First-principles data

When magnesium zirconate (R3c, #161) is calculated with HSE, the static dielectric constant is 18.2.
When strontium peroxide (I4/mmm, #139) is calculated with r2SCAN0, the static dielectric constant is 11.2.
We ran PBE0 on ScGa2AlO6 (Pna21) and found that its static dielectric constant is 13.2.
We ran r²SCAN on GaAl<sub>3</sub>O<sub>6</sub> (Pc, #7) and found that its static dielectric constant is 12.8.
We ran HSE on Ba<sub>3</sub>Sc<sub>2</sub>O<sub>5</sub>F<sub>2</sub> (I4/mmm, #139) and found that its static dielectric constant is 20.0.
We ran r²SCAN on Y3BiO6 (R-3) and found that its static dielectric constant is 21.7.
We ran r²SCAN on Ca<sub>3</sub>HfZrO<sub>7</sub> (P2<sub>1</sub>, #4) and found that its static dielectric constant is 22.3.
When pyrite-type silicon dioxide is calculated with PBE0, the static dielectric constant is 14.0. In experiments on SiO2 (phase not stated), the static permittivity is 3.9.
When lanthanum tantalate (P2/c, #13) is calculated with HSE, the static dielectric constant is 16.4. In experiments on LaTaO4 (monoclinic P21/c), the static permittivity is 21.2 (ceramic, 300 K, infrared reflectivity fit).
When ThHf2O6 (C2/m) is calculated with HSE, the static dielectric constant is 16.7.
We ran r²SCAN on monoclinic perovskite bismuth scandate and found that its static dielectric constant is 35.9.
We ran r²SCAN on Ca2ErTaO6 (P21/c) and found that its static dielectric constant is 29.6. Experimentally, Ca(Er0.5Ta0.5)O3 (alloy, perovskite, P21/c) has a static permittivity of 26 (ceramic, microwave frequency).